Simulation summary

Calculations on BaYLiSSe2 in Cmcm, No. 63 with PBEsol yield a hole effective mass (harmonic mean over directions) of 0.535 mₑ.
Calculations on NaAgI6 in P-1 with r2SCAN+SOC (remark: doubtful) yield a hole effective mass (harmonic mean over directions) of 0.558 mₑ.
Calculations on Ba2BiTaO6 in R-3, No. 148 ([1-100]–[0001] shear strain: +2.4%) with PBEsol (remark: doubtful) yield a hole effective mass (harmonic mean over directions) of 0.415 mₑ.
With AK13, we obtain for B7NAs6 in I-4m2, No. 119 a hole effective mass (harmonic mean over directions) of 0.272 mₑ.
With PBEsol, we obtain for K3WO4F in P-43m (remark: doubtful) a hole effective mass (harmonic mean over directions) of 5.753 mₑ.
With PBEsol+D3(BJ), we obtain for C4H12CuN2O4 in P21/c, No. 14 (at p = 1 GPa) a hole effective mass (harmonic mean over directions) of 4.924 mₑ and a largest local magnetic moment (spin contribution) of 0.555 μB.
With PBEsol, we obtain for CaTiIrGa in F-43m, No. 216 a hole effective mass (harmonic mean over directions) of 0.999 mₑ.
Calculations on HfZr3O8 in C2/m, No. 12 with PBEsol yield a hole effective mass (harmonic mean over directions) of 1.946 mₑ.
Calculations on Mg4HgS5 in R-3m, No. 166 with r2SCAN yield a hole effective mass (harmonic mean over directions) of 0.680 mₑ.
With r2SCAN, we obtain for HgMg4Se2Te3 in R3m, No. 160 (under uniaxial strain of +0.8% in the [11-20] direction) a hole effective mass (harmonic mean over directions) of 0.296 mₑ, a total energy per atom referenced to zero strain of 0.254 meV per atom and a uniaxial tensile stress (negative in compression) of 0.333 GPa.
Calculations on BaSrS2O8 in P-3m1 with r2SCAN (remark: doubtful) yield a hole effective mass (harmonic mean over directions) of 2.878 mₑ.
With AM05, we obtain for C38H40Cl6N6O2S2 in P-1 (at 2 GPa) a hole effective mass (harmonic mean over directions) of 0.836 mₑ.
Calculations on SiCl2F3I in Cmce with r2SCAN+D4+SOC yield a hole effective mass (harmonic mean over directions) of 1.437 mₑ.
Calculations on PbGeTeO6 in P312 with r2SCAN yield a hole effective mass (harmonic mean over directions) of 0.653 mₑ, a shear modulus (VRH average) of 53.59 GPa, an E_Hill of 139.5 GPa, a single-crystal elastic constant C11 of 258.8 GPa and a single-crystal elastic constant C12 of 117.1 GPa.
With r2SCAN, we obtain for Ba2SrCaP2O in Cmcm, No. 63 a hole effective mass (harmonic mean over directions) of 0.348 mₑ and a relative energy vs. Immm ordering of -8.347 meV per atom.
With AK13, we obtain for In3Sc2N5 in C2/m, No. 12 (under uniaxial strain of +3% in the [001] direction) a hole effective mass (harmonic mean over directions) of 0.539 mₑ.
Calculations on SrTiV2O8 in P-3m1, No. 164 (under biaxial strain of +1.2% in the (11-20) plane) with PBEsol (remark: doubtful) yield a hole effective mass (harmonic mean over directions) of 2.072 mₑ.
Calculations on K2CaZrSe4 in P2/m, No. 10 with PBEsol yield a hole effective mass (harmonic mean over directions) of 0.408 mₑ.
With r2SCAN, we obtain for SiO2 (silicon dioxide) in P6322, No. 182 (under uniaxial strain of -3% in the [1-100] direction) (remark: doubtful: the cell's symmetry or starting geometry may have kept it from a lower structure) a hole effective mass (harmonic mean over directions) of 1.701 mₑ and a total energy per atom referenced to zero strain of 3.693 meV per atom.
With PBEsol, we obtain for CsPbBr3 (cesium lead tribromide) in P4/mbm, No. 127 a hole effective mass (harmonic mean over directions) of 0.199 mₑ. As measured, CsPbBr3 (Pnma) has a hole mass of 0.24 m_e (single crystal, angle-resolved photoelectron spectroscopy).
With r2SCAN, we obtain for Ga4AlBP6 in P3m1, No. 156 a hole effective mass (harmonic mean over directions) of 0.257 mₑ, a shear modulus (VRH average) of 60.15 GPa, an E_Hill of 148.8 GPa, a single-crystal elastic constant C11 of 175.2 GPa and a single-crystal elastic constant C12 of 55.17 GPa.
Calculations on PbTi2SnO6 in Amm2, No. 38 (under uniaxial strain of -1% in the [100] direction) with HSE06 (remark: doubtful) yield a hole effective mass (harmonic mean over directions) of 0.640 mₑ.
With r2SCAN+D3(BJ), we obtain for C6H5FN2 in P-1 (remark: doubtful) a hole effective mass (harmonic mean over directions) of 4.388 mₑ.
With rev-vdW-DF2, we obtain for PdSeBr in C2/m, No. 12 (remark: doubtful) a hole effective mass (harmonic mean over directions) of 2.022 mₑ.
Calculations on LaZrNO2 in Pmma, No. 51 with mBJ yield a hole effective mass (harmonic mean over directions) of 0.829 mₑ.
With PBEsol, we obtain for KLi2LaI6 in R3 (remark: doubtful) a hole effective mass (harmonic mean over directions) of 1.021 mₑ.
Calculations on MgLa2GeO6 in R-3 (-2% biaxial strain in the (0001) plane) with WC (remark: doubtful) yield a hole effective mass (harmonic mean over directions) of 1.661 mₑ.
With r2SCAN, we obtain for CaAgTeBr in R-3m, No. 166 (cell parameters taken from CaAgTeI) a hole effective mass (harmonic mean over directions) of 0.595 mₑ.
Calculations on Tl2Al3P3S3 in Pmm2, No. 25 with r2SCAN yield a hole effective mass (harmonic mean over directions) of 0.939 mₑ.
Calculations on HfSe2 (hafnium(IV) selenide) in Pca21, No. 29 with r2SCAN yield a hole effective mass (harmonic mean over directions) of 0.290 mₑ.
Calculations on CH2As4 in P1 with GAM yield a hole effective mass (harmonic mean over directions) of 0.943 mₑ.
With MS-B86bl, we obtain for orthorhombic zinc silicon nitride a hole effective mass (harmonic mean over directions) of 1.130 mₑ.